Calculated properties

crystal & space group & method & result & experiment \\
\hline
As$_{3}$Co$_{4}$Sb & Pm & r²SCAN & field gradient Vzz (Sb) 12.2 ×10²¹ V/m²; field gradient's asymmetry (Sb) 0.54; quadrupole coupling size (Sb) 160 MHz; highest NQR line (Sb) 45.8 MHz & - \\
thallium cerium cadmium telluride TlCeCdTe$_{3}$ & Cmcm & r2SCAN+rVV10 & electrons per atom (filled shells, Tl 6s) 2.0; band centre from the valence band top (filled shells, Tl 6s) -5.23 eV; electrons per atom (filled shells, Tl 6p) 1.0; electrons per atom (filled shells, Ce 5d) 1.9; electrons per atom (filled shells, Ce 4f) 1.3; band centre from the valence band top (filled shells, Ce 4f) -0.13 eV & - \\
R-Nb$_{2}$O$_{5}$ & - & HSE06 & theoretical least direct gap 4.44 eV; theoretical band gap with spin-orbit coupling 3.73 eV & Nb2O5 (orthorhombic T-phase, Pbam): band gap 3.42 eV (powder, UV-vis spectroscopy); Nb2O5 (phase not stated): band gap 3.49 eV \\
Fe$_{6}$RhPt intermetallic & P4/mmm & r²SCAN & states at the Fermi level 0.47 per eV per atom & - \\
C$_{10}$H$_{6}$Cl$_{6}$HgN$_{2}$ & P$\bar{4}$b2 & r2SCAN+rVV10 & electron density of states mass 2.0 m_e; effective density of conduction states at 300 K 7e+19 per cm³; distance to the next conduction band 0.03 eV; hole mass 4.8 m_e; hole density of states mass 8.7 m_e; effective density of valence states at 300 K 6.4e+20 per cm³ & - \\
Br$_{6}$KSb & P4$_{2}$/m & r2SCAN+rVV10 & distance to the next valence band 0.00 eV & - \\
tetragonal AgCa$_{8}$N$_{4}$ & I4/m, #87 & r²SCAN & magnetisation 0.034 T; spin polarisation at Fermi level 23 % & - \\
S$_{3}$SiSr & C2/m & r²SCAN & electron mass (at 4° from the normal to the bc plane) 0.59 m_e; electron mass (along b) 0.72 m_e; electron mass (at 4° from c) 0.90 m_e & - \\
CS$_{2}$Sc$_{3}$ & C2/m & r²SCAN & electrons per atom (filled shells, Sc 3d) 1.8; electrons per atom (filled shells, C 2p) 3.5; band centre from the Fermi level (filled shells, C 2p) -2.61 eV; electrons per atom (filled shells, S 3p) 4.8; band centre from the Fermi level (filled shells, S 3p) -5.10 eV & - \\
gallium vanadium sulfide GaV$_{2}$S$_{4}$ & Imm2 & r²SCAN & quadrupole coupling size (V) 5.66 MHz; highest NQR line (V) 1.12 MHz & - \\
O$_{6}$PoRb$_{6}$ & R$\bar{3}$ & r²SCAN & distance to the next valence band 0.00 eV & - \\
RhAl6Si2 & P-62m & r²SCAN & nearest neighbours (Al–Si) 2.51 Å; nearest neighbours (Rh–Al) 2.52 Å & - \\
Y4NiSeS2 & P2/m & r²SCAN & colour CIELAB (L*) 63; colour CIELAB (a*) 4; colour CIELAB (b*) 3; colour CIELAB (C*) 5 & - \\
lanthanum nickel silicide LaNi$_{2}$Si$_{3}$ & I4/mmm & r²SCAN & permittivity at 633 nm (ε1) 1.3; permittivity at 633 nm (ε2) 13 & - \\
chromium uranium oxide Cr$_{2}$UO$_{6}$ & P$\bar{3}$1m & HSE06 & theoretical band gap 2.82 eV & - \\
potassium lead rhodium oxide K$_{2}$PbRh$_{2}$O$_{6}$ & C2/m & r²SCAN & bulk modulus 87 GPa & - \\
sodium lithium iridium fluoride NaLiIrF$_{6}$ & P$\bar{3}$1c & HSE06 & theoretical least direct gap 2.16 eV & - \\
C13H22O4 & P-1 & r2SCAN+rVV10 shifted to the HSE06 gap & refractive index at 589 nm (at 25° from b) 1.57; refractive index at 589 nm (at 36° from a) 1.58; refractive index at 589 nm (at 36° from c) 1.59 & - \\
Y2Ti2O5Se2 & I4/mmm & r²SCAN & mean electron mass 0.92 electron masses & - \\
Bi2Ga4O9 & Pbam & r²SCAN & shear modulus 57.4 GPa; Young's modulus 145 GPa; Poisson ratio 0.27; density 7.14 g/cm³; hydrostatic bulk modulus 103 GPa; universal anisotropy index 0.43 & bulk modulus 102 GPa (synchrotron powder XRD in diamond anvil cell) \\
La$_{3}$Ga$_{2}$Sn$_{2}$ intermetallic & Immm & r²SCAN & volume 28.6 Å³ per atom & - \\
TaVNiPt & Pmmm & r²SCAN & plasma frequency 5.60 eV; rms Fermi velocity 5.03 ×10⁵ m/s; resistivity times mean free path 8.40 ×10⁻¹⁶ Ω m²; lowest plasma frequency 5.53 eV; highest plasma frequency 5.66 eV; resistivity times mean free path along best axis 8.11 ×10⁻¹⁶ Ω m² & - \\
SrLaMg$_{2}$Ni intermetallic & P4/mmm & r²SCAN & permittivity at 633 nm (ε1) 1.4; permittivity at 633 nm (ε2) 13 & - \\
Tl2NiCl2F2 & C2/m & HSE06 & sizes of the largest moments within atomic spheres (Ni) 1.68 μB & - \\
La3VN5 & I4/mcm & HSE06 & sizes of the largest moments within atomic spheres (N) 0.64 μB & - \\
Y$_{8}$Pd$_{2}$Cu intermetallic & C2/m & r²SCAN & volume 26.6 Å³ per atom & - \\
sodium barium chromium fluoride NaBaCrF$_{6}$ & P312 & r2SCAN+U & energy above hull 29 meV/atom; density 3.73 g/cm³ & - \\
As$_{2}$K$_{2}$Se$_{6}$Sn & P$\bar{3}$ & r2SCAN+rVV10 & bulk over shear modulus 1.98; longitudinal sound speed 3.37 km/s; transverse sound speed 1.85 km/s; mean sound speed 2.06 km/s; Debye temperature 201 K; minimum lattice thermal conductivity 0.42 W/(m K) & - \\
BiGaV2O8 & P-3m1 & r2SCAN shifted to the HSE06 gap with spin–orbit coupling & refractive index at long wavelengths 2.15; electronic permittivity 4.62; refractive index at 589 nm 2.23; birefringence at long wavelengths 0.085; birefringence at 589 nm 0.068; Abbe number 18 & - \\
KO$_{3}$P & P2$_{1}$/c & r²SCAN & mean electron mass 0.55 electron masses & - \\
lanthanum nickel germanide La$_{4}$Ni$_{3}$Ge$_{8}$ & Pmm2 & r²SCAN & resistivity times mean free path along worst axis 76.3 ×10⁻¹⁶ Ω m² & - \\
Y$_{2}$PdAu$_{8}$ intermetallic & Immm & r²SCAN & interband ε2 (3 eV) 9.7; interband ε2 (5 eV) 7.0 & - \\